Calculated properties

RuNiSi$_{4}$ [#123] by DFT-LDA → calculated band-gap energy 0.0 eV
MoSe$_{2}$, substitutional phosphorus on the selenium site in a sheet, 7.14% P by PBE0@PBE (remark: doubtful) → calculated max. energy gap near E$_{F}$ 1.516 eV, M$_{tot}$ per cell 0.999 μ_B, maximum local spin moment 0.165 μ_B
Y$_{2}$InCu [#123], neutral copper vacancy, 32-atom cell, from the pure elements by r2SCAN meta-GGA → defect formation enthalpy ΔH$_{f}$ 0.7 eV
In$_{3}$Ga$_{2}$P$_{3}$As$_{2}$ [#160] by PET-OMat-S (machine-learned potential) → shear modulus (VRH average) 32.60 GPa, VRH-averaged elastic modulus E 82.44 GPa, elastic modulus C$_{11}$ 105.7 GPa, elastic modulus C$_{12}$ 36.61 GPa, elastic modulus C$_{13}$ 29.75 GPa, elastic modulus C$_{33}$ 121.6 GPa
rhombohedral Al$_{4}$C$_{3}$ [#166] by HSE06+D3(BJ) → calculated min. direct gap 2.936 eV
RbFeTe2 [C2/c], neutral Te vacancy, 32-atom cell, from the pure elements by MACE-MPA-0 (machine-learned potential) → defect formation enthalpy ΔH$_{f}$ 1.3 eV
TaWSSe$_{3}$ [#156], neutral interstitial sulfur, 24-atom cell, from the pure elements by DFT (PBE) (remark: doubtful: it includes the strain energy of another functional's geometry) → defect formation enthalpy ΔH$_{f}$ 2.0 eV
Au2AgSn3 [P-6m2] by LAK (remark: doubtful: it includes the strain energy of another functional's geometry) → heat of formation 0.1 eV/atom
TaSiC$_{2}$, (11$\bar{2}$0) thin film, about 10 Å thick (on the ordered crystal's own axes) by DFT (PBEsol) → lattice constant a 5.522 Å, lattice constant b 5.818 Å, mean NN distance 1.905 Å, out-of-plane distance between the outermost atoms 8.164 Å
InGaPSb [#160], neutral gallium antisite on the indium site, under -0.75% of biaxial strain in the (0001) plane (on the ordered crystal's own axes), 28-atom cell by DFT (PBEsol) → average outward relaxation of the first-neighbor shell around the defect -0.137 Å, maximum host-atom displacement Δr$_{max}$ 0.139 Å
LiBiI4 [Imma], (110) surface, 9.4 Å film by HSE06 hybrid DFT → electron affinity (EA) 4.3 eV
MgZnO2 [R3m], (11-20) surface, 6.5 Å film by rigid-ion Morse (force field) → specific surface energy 1.3 J m-2
CoTa$_{2}$O$_{6}$ [#136] by r2SCAN meta-GGA → lattice constant a 4.749 Å, unit cell dimension c 9.136 Å, mass density 8.330 g/cm^3, mean NN distance 1.993 Å, shortest interatomic contact 1.974 Å; vs expt.: a = 4.73, c = 9.16 Å (trirutile)
GaBAl$_{4}$N$_{6}$ [#8] by PBE0@PBE → calculated band-gap energy 5.7 eV
ordered Hf$_{0.5}$Ti$_{0.5}$S$_{2}$(010) [#65], 12.6 Å film by PET-MAD-S 1.6 (machine-learned potential) → specific surface energy 0.4 J m-2
Ba$_{6}$PbSnO$_{2}$ [#123] by DFT-LDA → mass density 6.362 g/cm^3, mean NN distance 2.902 Å, lattice constant a 5.362 Å, unit cell dimension c 10.73 Å, average distance d$_{avg}$ from Ba to the 2 nearest atoms 2.681 Å
spinel ZnIn$_{2}$O$_{4}$, neutral zinc antisite on the indium site, 28-atom cell by DFT (PBE) → M$_{tot}$ per cell 0.999 μ_B, maximum local spin moment 0.107 μ_B
ZrGeO$_{4}$ [#65] by HSE06@PBE → calculated max. energy gap near E$_{F}$ 3.225 eV, calculated HOMO-LUMO gap 3.225 eV
2H-WS$_{2}$ [#194], neutral tungsten antisite on the sulfur site, 24-atom cell by r2SCAN+rVV10 → M$_{tot}$ per cell 2 μ_B, maximum local spin moment 1.690 μ_B
ordered Sn$_{0.75}$Si$_{0.25}$(11$\bar{2}$0) [#156], 6.6 Å film, hydrogen-capped by PET-OMAD-S (machine-learned potential) → surface formation energy with respect to the bulk and H$_{2}$ molecules 0.354 J m-2
TiVGe4 [F222] by SevenNet-0 (machine-learned potential) → lowest zone-center optical phonon frequency (negative if imaginary) 77.09 cm^-1
ordered K$_{2}$Se$_{0.5}$Te$_{0.5}$ [#166] by DFT (PBE) (remark: doubtful) → orientationally averaged effective hole mass (harmonic average) 3.035 m₀
wurtzite GaAs [P63mc] by r2SCAN meta-GGA → calculated band-gap energy 0.9 eV; vs expt.: GaAs (phase not stated): band gap = 1.4 eV (cesiated surface)
WSeS [#164], neutral sulfur vacancy (site 2 of 2), 36-atom cell by r2SCAN+D3(BJ) → calculated max. energy gap near E$_{F}$ 0.392 eV, calculated HOMO-LUMO gap 0.392 eV; vs expt.: WSeS (P3m1): optical gap = 1.89 eV (film, 1 layer, 4 K, reflectance contrast and photoluminescence)